First-principles data

CsTaS3 (P63mc), +1% biaxial strain in the (0001) plane
functional: PET-OMat-S (machine-learned potential)
cell volume per atom: 30.6 A^3/atom

ScGaBN3 (Amm2)
functional: LDA
average electron effective mass: 0.43 m_0

Al3Rh (P-6m2)
functional: PBEsol
DOS within ~0.2 eV of EF: 0.484 states/eV per atom

beta-manganese monoboride
functional: vdW-DF-cx
net magnetic moment μ: 0.91 μB per atom
experiment: saturation moment per atom 0.96 μB

bismuth(III) sulfide (R-3m)
functional: rev-vdW-DF2
calculated energy band gap: 0.49 eV
experiment: Bi2S3 (Pnma): band gap 1.3 eV (direct)

Al6CuNi3Co2 (Cm)
functional: PET-OMat-S (machine-learned potential)
VRH shear modulus G: 66.26 GPa
VRH Young's modulus: 174.0 GPa
ν_VRH: 0.313
longitudinal sound speed in the polycrystalline material: 6.394 km/s
polycrystalline shear wave velocity: 3.337 km/s
Debye temperature ΘD from the average sound velocity: 484.5 K

TaMoSe4, sheet
functional: PET-OMat-S (machine-learned potential)
ΔEf: -0.74 eV atom⁻¹

merenskyite (palladium ditelluride)
functional: rSCAN
calculated energy band gap: 0.00 eV
experiment: band gap 0 eV (a metal, no gap)

Ti2Cl3I3 (Amm2), -1% uniaxial strain along [100]
functional: optB88-vdW
remark: doubtful
DOS within ~0.2 eV of EF: 0.546 states/eV per atom

NbWCN (Pmm2)
functional: PET-MAD-S 1.6 (machine-learned potential)
cell volume per atom: 10.8 A^3/atom

MgEu4Tl (Fmmm)
functional: PBE+U
net magnetic moment μ: 4.98 μB per atom

high-temperature clinoenstatite (magnesium metasilicate)
functional: PBE
calculated Eg (direct): 4.720 eV
experiment: MgSiO3 (enstatite, Pbca): band gap 8.8 eV (300 K, normal-incidence specular reflectance)